First-principles data

Ag₂Al₂CuIr (F222, orthorhombic) | DFT-PBEsol | density ρ: 9.161 g/cm^3 | mean distance to the closest neighbouring atom: 2.567 Å | a: 5.211 Å | lattice constant b: 7.709 Å | cell length c: 9.485 Å | average distance from the Ag site to its first coordination shell: 2.756 Å
CGe₃Si₂SnZr (Cm, monoclinic) | DFT-r2SCAN | density ρ: 5.086 g/cm^3 | mean distance to the closest neighbouring atom: 2.235 Å | a: 13.58 Å | lattice constant b: 3.872 Å | cell length c: 6.218 Å | conventional unit cell angle β: 97.78 deg
BeBi₂Cs₂K₂ (R3̄m, rhombohedral) | DFT-r2SCAN | density ρ: 3.786 g/cm^3 | mean distance to the closest neighbouring atom: 3.179 Å | a: 6.180 Å | cell length c: 30.67 Å | average distance from the Bi site to its first coordination shell: 2.337 Å
BiLu₂Te (R3̄m, rhombohedral) | DFT-PBEsol | density ρ: 10.31 g/cm^3 | mean distance to the closest neighbouring atom: 3.022 Å | a: 4.285 Å | cell length c: 20.85 Å | average distance from the Lu site to its 6 nearest neighbors: 3.023 Å
HfS₂Se₄Te₂Zr₃ (Cm, monoclinic) | r2SCAN+D3(BJ) | density ρ: 5.647 g/cm^3 | mean distance to the closest neighbouring atom: 2.645 Å | a: 12.82 Å | lattice constant b: 7.599 Å | cell length c: 9.107 Å | conventional unit cell angle β: 133.9 deg
ZrV3CN3 (Amm2) | DFT-r2SCAN | density ρ: 6.383 g/cm^3 | mean distance to the closest neighbouring atom: 2.032 Å | a: 3.033 Å | lattice constant b: 8.497 Å | cell length c: 6.017 Å | average distance from the V site to its 6 nearest neighbors: 2.116 Å
MgHfRuAu (F-43m) | DFT-r2SCAN | density ρ: 12.22 g/cm^3 | mean distance to the closest neighbouring atom: 2.806 Å | a: 6.481 Å | average distance from the Au site to its 8 nearest neighbors: 2.806 Å
GeSn (Cm, monoclinic) | DFT-r2SCAN | density ρ: 5.782 g/cm^3 | mean distance to the closest neighbouring atom: 2.672 Å | a: 7.669 Å | lattice constant b: 4.027 Å | cell length c: 7.999 Å | conventional unit cell angle β: 117.2 deg
C₂InSTi₄ (P6̄m2, hexagonal) | DFT-r2SCAN | density ρ: 5.471 g/cm^3 | mean distance to the closest neighbouring atom: 2.291 Å | a: 3.165 Å | cell length c: 12.68 Å | average distance from the C site to its 6 nearest neighbors: 2.140 Å
Ca₃SeTe₂ (P3̄m1, trigonal) | DFT-r2SCAN | density ρ: 4.138 g/cm^3 | mean distance to the closest neighbouring atom: 3.099 Å | a: 4.409 Å | cell length c: 10.83 Å | average distance from the Ca site to its 6 nearest neighbors: 3.122 Å
HMgNa₂Sb (P4/mmm, tetragonal) | DFT-r2SCAN | density ρ: 3.353 g/cm^3 | mean distance to the closest neighbouring atom: 2.447 Å | a: 4.448 Å | cell length c: 4.832 Å | average distance from the Mg site to its 2 nearest neighbors: 2.416 Å
Cu₃In (P6₃/mmc, hexagonal) | DFT-r2SCAN | density ρ: 9.166 g/cm^3 | mean distance to the closest neighbouring atom: 2.596 Å | a: 5.447 Å | cell length c: 4.308 Å | average distance from the In site to its 12 nearest neighbors: 2.725 Å
CaLaCdCu (F-43m) | DFT-r2SCAN | density ρ: 5.610 g/cm^3 | mean distance to the closest neighbouring atom: 3.243 Å | a: 7.490 Å | average distance from the Cd site to its 8 nearest neighbors: 3.243 Å
Ag₆Al₃GaSr₂ (P6̄m2, hexagonal) | DFT-r2SCAN | density ρ: 6.512 g/cm^3 | mean distance to the closest neighbouring atom: 2.813 Å | a: 5.789 Å | cell length c: 8.551 Å | average bond length from Ga to its 6 closest atoms: 2.723 Å | average bond length from Al to its 6 closest atoms: 2.710 Å
B19 MoIr (Pmma) | DFT-PBEsol | density ρ: 16.48 g/cm^3 | mean distance to the closest neighbouring atom: 2.702 Å | a: 4.415 Å | lattice constant b: 2.744 Å | cell length c: 4.793 Å | average distance from the Mo site to its 12 nearest neighbors: 2.737 Å [experiment: a = 4.429, b = 2.752, c = 4.804 Å (polycrystal, X-ray powder diffraction, on the paper's own axes)]
SSe₇Sn₄ (Cm, monoclinic) | r2SCAN+rVV10 | density ρ: 5.650 g/cm^3 | mean distance to the closest neighbouring atom: 2.682 Å | a: 25.71 Å | lattice constant b: 3.806 Å | cell length c: 6.587 Å | conventional unit cell angle β: 104.8 deg
Ag₄AsCuGa (P4/mmm, tetragonal) | DFT-r2SCAN | density ρ: 8.694 g/cm^3 | mean distance to the closest neighbouring atom: 2.711 Å | average distance from the Ag site to its 11 nearest neighbors: 2.879 Å
Cd₂SeTe (P4/mmm, tetragonal) | DFT-r2SCAN | density ρ: 6.986 g/cm^3 | mean distance to the closest neighbouring atom: 2.948 Å | a: 4.169 Å | cell length c: 5.901 Å | average distance from the Cd site to its 6 nearest neighbors: 2.949 Å
CuHf₂P₃ (P4̄m2, tetragonal) | DFT-r2SCAN | density ρ: 8.661 g/cm^3 | mean distance to the closest neighbouring atom: 2.582 Å | a: 3.554 Å | cell length c: 7.795 Å | average distance from the P site to its first coordination shell: 2.648 Å
Cu₂HgPt₈Zn (I4/mmm, tetragonal) | DFT-r2SCAN | density ρ: 18.20 g/cm^3 | mean distance to the closest neighbouring atom: 2.707 Å | a: 3.941 Å | cell length c: 22.96 Å | average distance from the Cu site to its 12 nearest neighbors: 2.682 Å
Fr2CuAgS4 (Amm2) | DFT-HSE06 | density ρ: 4.007 g/cm^3 | mean distance to the closest neighbouring atom: 2.572 Å | a: 6.906 Å | lattice constant b: 6.290 Å | cell length c: 14.23 Å | average bond length from S to its 2 closest atoms: 2.281 Å
Al₄AsNP₂ (P4̄m2, tetragonal) | DFT-r2SCAN | density ρ: 3.003 g/cm^3 | mean distance to the closest neighbouring atom: 2.232 Å | a: 3.734 Å | cell length c: 10.27 Å | average distance from the Al site to its 4 nearest neighbors: 2.277 Å
Ti3Os (Immm) | DFT-r2SCAN | density ρ: 8.793 g/cm^3 | mean distance to the closest neighbouring atom: 2.629 Å | a: 3.110 Å | lattice constant b: 4.469 Å | cell length c: 9.073 Å | average distance from the Os site to its 8 nearest neighbors: 2.660 Å
CdS₂Zn (Pmc2₁, orthorhombic) | DFT-r2SCAN | density ρ: 4.499 g/cm^3 | mean distance to the closest neighbouring atom: 2.387 Å | average bond length from Cd to its 4 closest atoms: 2.535 Å | average bond length from Zn to its 4 closest atoms: 2.348 Å
AlAs₂B₃P₂ (R3m, rhombohedral) | DFT-r2SCAN | density ρ: 3.837 g/cm^3 | mean distance to the closest neighbouring atom: 2.074 Å | a: 3.424 Å | cell length c: 34.68 Å | average distance from the B site to its 4 nearest neighbors: 2.067 Å
AlBiTe₃ (P2₁/m, monoclinic) | DFT-PBEsol | density ρ: 6.626 g/cm^3 | mean distance to the closest neighbouring atom: 2.869 Å | a: 6.965 Å | lattice constant b: 4.152 Å | cell length c: 10.88 Å | conventional unit cell angle β: 99.85 deg
B₄Co₅IrSc₂ (Cmmm, orthorhombic) | DFT-r2SCAN | density ρ: 8.145 g/cm^3 | mean distance to the closest neighbouring atom: 2.170 Å | a: 4.910 Å | lattice constant b: 8.718 Å | cell length c: 5.906 Å | average bond length from Ir to its 4 closest atoms: 2.148 Å
Al₃GaN₃Sb (Amm2, orthorhombic) | DFT-r2SCAN | density ρ: 4.641 g/cm^3 | mean distance to the closest neighbouring atom: 2.030 Å | a: 3.227 Å | lattice constant b: 7.119 Å | cell length c: 9.795 Å | average distance from the Sb site to its 4 nearest neighbors: 2.485 Å
ZrSn5O3 (P31m) | DFT-r2SCAN | density ρ: 5.915 g/cm^3 | mean distance to the closest neighbouring atom: 2.421 Å | a: 5.470 Å | cell length c: 7.940 Å | average distance from the Sn site to its first coordination shell: 3.372 Å
Cd₄MgTe₅ (I4̄, tetragonal) | DFT-r2SCAN | density ρ: 5.284 g/cm^3 | mean distance to the closest neighbouring atom: 2.818 Å | a: 10.34 Å | cell length c: 6.539 Å | average distance from the Te site to its 4 nearest neighbors: 2.831 Å
Al₂GaGe₂IrSc₃ (Amm2, orthorhombic) | DFT-r2SCAN | density ρ: 6.331 g/cm^3 | mean distance to the closest neighbouring atom: 2.636 Å | a: 4.070 Å | lattice constant b: 11.50 Å | cell length c: 6.678 Å | average distance from the Ir site to its 9 nearest neighbors: 2.635 Å
AgGa₂Ge (P4/mmm, tetragonal) | DFT-PBEsol | density ρ: 7.537 g/cm^3 | mean distance to the closest neighbouring atom: 2.878 Å | a: 4.280 Å | cell length c: 3.848 Å | average distance from the Ag site to its 12 nearest neighbors: 2.927 Å